Calculated properties

When Ca2TiRuO6 (space group No. 123) is calculated with PBEsol, the formation energy is -2.53 eV/atom.
When MgCd2Zn3Se6 (space group P31m) is calculated with PBE+D3(BJ)+U, the volume is 24.9 Å³/atom.
We ran PBE on zinc-blende Si0.5Ge0.5(110) surface (d_slab = 3.9 Å, hydrogen termination) and found that its electron affinity is 2.83 eV.
Experimentally, AgInSe2 (I-42d) has a formation enthalpy of -241.8 kJ/mol. We ran rev-vdW-DF2 on chalcopyrite AgInSe2 (remark: doubtful: it includes the strain energy of another functional's geometry) and found that its formation energy is -0.36 eV/atom.
When the (100) surface of In2Al3P4As (space group Imm2) (8.0 Å film) is calculated with HSE06@PBE, the calculated band gap is 2.05 eV.
When an isolated sheet of ZrSnSe4 (space group No. 10) (1 ML) is calculated with optB88-vdW (remark: doubtful: it includes the strain energy of another functional's geometry), the formation energy is -0.72 eV/atom.
Measurements on VO2 (P21/c) find a work function of 4.81 eV. We ran LDA on rutile VO2(100) surface (t_film = 6.8 Å) and found that its work function is 5.90 eV.
When Cu substituting for Ge (site 5 of 5) in Ni8Ge5Si3 (space group Pm) (1 in 10) is calculated with PBE, the density of states within about 0.4 eV of the Fermi level is 0.322 states/eV per atom.
When a neutral Ru antisite on the Ta site in ScTaRu2Si2 (space group No. 31) (supercell size: 24 atoms) is calculated with PBE, the mean outward shift of the defect site's first shell of neighbours is -0.027 Å and the largest shift of a host atom is 0.215 Å.
When a neutral Si-site vacancy (site 2 of 3) in ordered Ge1.5Si1.5N4 (space group No. 6) (supercell size: 28 atoms) is calculated with PBE, the net spin moment of the cell is 4.001 μB and the largest spin moment on one atom is 0.659 μB.
When alpha-Ti(11-20) surface (space group No. 194) (t_film = 8.8 Å) is calculated with LDA (remark: doubtful), the density of states within about 0.2 eV of the Fermi level is 1.162 states/eV per atom.
When a neutral Mn-site vacancy in Cs2MnF6 (space group No. 225) (vs. pure elements, 36 atoms/cell) is calculated with PBEsol, the formation energy is 14.37 eV.
We ran PBE0 on a neutral Ba-site vacancy (site 2 of 2) in Ba2SrTi3O9 (space group No. 99) (supercell size: 30 atoms) and found that its calculated gap between filled and empty levels is 0.000 eV.
We ran PBE on a neutral Hg-on-Cd antisite (next to 1 S and 3 Se) in Cd2HgS2Se (space group P3m1) (24-atom cell, from the pure elements) and found that its formation energy is 0.85 eV.
When a S dopant on a N site in Cs3Y3N2 (space group No. 189) (on 1 of 6 sublattice sites) is calculated with PBEsol, the density of states within about 0.4 eV of the Fermi level is 1.076 states/eV per atom.
We ran r2SCAN on a Hf dopant on a Nb site in ordered Ta0.5Nb0.5C (space group No. 187) (dopant: Hf, 11.1%) and found that its density of states within about 0.4 eV of the Fermi level is 0.663 states/eV per atom.
We ran HSE06 on Ga2AlAs3(11-20) surface (space group No. 156) (t_film = 6.0 Å) and found that its calculated smallest direct gap is 1.181 eV.
When Ti4Co3IrSb4 (space group No. 215) is calculated with PBEsol, the hole mass (harmonic mean over directions) is 0.717 m_e and the energy of mixing from TiCoSb and TiIrSb in the F-43m structure is 16.65 meV/atom.
We ran r2SCAN on a film with its surfaces parallel to the (10-10) planes of GaN (thickness of about 14 Å, with substitution of the outermost Ga by In) and found that its electron affinity is 4.03 eV.
Experiment gives BeF2 (P3121) a volume of 11.21 Å³/atom (100 K, diffraction). We ran r2SCAN on α-quartz BeF2 (space group No. 152) (remark: doubtful) and found that its volume is 10.8 Å³/atom.
We ran HSE06@PBE on the (11-20) surface of GaAlSb2 (space group R3m) (8.6 Å film) and found that its ionization potential is 4.94 eV.
When a sheet of Pd3P2S8 (space group P-3m1) (2 layers) is calculated with r2SCAN, the electron effective mass is 2.76 m_e.
When Li2CdCl4 (space group No. 227) is calculated with PBEsol, the hole mass (harmonic mean over directions) is 1.353 m_e, the shear modulus (Hill average) is 10.68 GPa, the Young's modulus (Hill average) is 29.05 GPa, the elastic constant C11 is 41.15 GPa, the elastic constant C12 is 31.15 GPa and the elastic constant C44 is 17.66 GPa.
When a sheet of WTe2 (space group Pmn21) (2 layers) is calculated with LDA, the density of states within about 0.2 eV of the Fermi level is 0.198 states/eV per atom.